First-principles data

Calculations on PoO2 (Fm-3m) (no spin) with HSE06 yield a calculated least direct gap of 4.31 eV and a density of 10.03 g/cm³. In experiments on PoO2 (cubic, Fm-3m), the density is 8.9 g/cm³ (298 K).
Calculations on V<sub>2</sub>Mo<sub>2</sub>O<sub>11</sub> (P1) with r2SCAN+U yield a calculated least direct gap of 1.74 eV.
Calculations on LiBAs (P-3m1) with HSE06 yield a calculated least direct gap of 1.49 eV.
With LDA, we obtain for Na<sub>2</sub>BaGaAlO<sub>2</sub>N<sub>2</sub> (P2/m) a calculated least direct gap of 1.82 eV.
With HSE06, we obtain for α-SnSe a calculated least direct gap of 1.04 eV, a density of 5.99 g/cm³ and an energy above competing phases of 7 meV/atom. Experimentally, it has a smallest direct gap of 1.05 eV (orthorhombic layered Pmcn, 300 K, polarised white-light reflection/transmission) and a density of 6.179 g/cm³.
Calculations on Li<sub>7</sub>N<sub>2</sub>H (R-3m) with HSE06 yield a calculated least direct gap of 2.41 eV.
With HSE06, we obtain for corundum-type In<sub>2</sub>O<sub>3</sub> a calculated least direct gap of 2.74 eV and a calculated band gap with spin-orbit coupling of 2.74 eV. When it is measured, the optical gap is 3.7 eV (corundum (α)). When In2O3 (cubic, Ia-3) is measured, the band gap is 2.8 eV.
With HSE06, we obtain for CdTe (Pa-3) a calculated least direct gap of 0.87 eV. In experiments on CdTe (sphalerite, F-43m), the band gap is 1.5 eV (at Γ).
With r²SCAN, we obtain for InGaS<sub>3</sub> (Cc) (ISPIN = 1) a calculated least direct gap of 2.57 eV. Experimentally, InGaS3 (P61) has a band gap of 2.73 eV (imaging spectroscopic ellipsometry).
With HSE06, we obtain for HfCl<sub>2</sub> (P6<sub>3</sub>/mmc) a calculated least direct gap of 2.29 eV.
With HSE06+D3, we obtain for (OF<sub>2</sub>)(CF<sub>4</sub>) (Cmm2) a calculated least direct gap of 6.60 eV, a density of 1.76 g/cm³ and an energy above competing phases of 32 meV/atom.
With HSE06, we obtain for NaBO2 (R-3c) a calculated least direct gap of 4.86 eV.
With HSE06, we obtain for SrIn<sub>2</sub>AsP (P6<sub>3</sub>mc) a calculated least direct gap of 0.65 eV.
Calculations on BaSiO<sub>3</sub> (P6<sub>3</sub>/mmc) with HSE06 yield a calculated least direct gap of 6.98 eV.
Calculations on Cs<sub>2</sub>InAsTe (Ima2) with HSE06 yield a calculated least direct gap of 2.05 eV and a calculated band gap with spin-orbit coupling of 2.02 eV.
Calculations on In2Si2O7 (C2/m) with HSE06 yield a calculated least direct gap of 4.82 eV, a density of 5.01 g/cm³ and an energy above competing phases of -12 meV/atom. In the lab, it shows a density of 5112 kg/m³.
Calculations on MgZnS<sub>2</sub> (P-4m2) with HSE06 yield a calculated least direct gap of 3.76 eV, a density of 2.99 g/cm³ and an energy above competing phases of 18 meV/atom.
With HSE06, we obtain for La<sub>2</sub>Ti<sub>4</sub>O<sub>11</sub> (R3c) a calculated least direct gap of 4.39 eV and a calculated band gap with spin-orbit coupling of 4.31 eV.
Calculations on BaPd<sub>3</sub>Hf<sub>4</sub>O<sub>12</sub> (Im-3) with HSE06 yield a calculated least direct gap of 2.88 eV and a calculated band gap with spin-orbit coupling of 2.85 eV.
With r2SCAN+U, we obtain for NaCuO<sub>2</sub> (Pmmn) a calculated least direct gap of 1.29 eV.
With HSE06, we obtain for BaAgBiSe3 (P21/m) a calculated least direct gap of 1.65 eV.
Calculations on Cd<sub>4</sub>SeS<sub>3</sub> (I-42m) with HSE06 yield a calculated least direct gap of 1.93 eV.
Calculations on LaTaO<sub>4</sub> (C2/c) with HSE06 yield a calculated least direct gap of 5.87 eV.
Calculations on anatase HfO<sub>2</sub> with HSE06 yield a calculated least direct gap of 6.39 eV, a density of 8.30 g/cm³ and an energy above competing phases of 9 meV/atom. Experimentally, HfO2 (monoclinic, P21/c) has a smallest direct gap of 5.61 eV (powder, 300 K, diffuse reflectance). Experimentally, HfO2 (phase not stated) has a density of 10 g/cm³.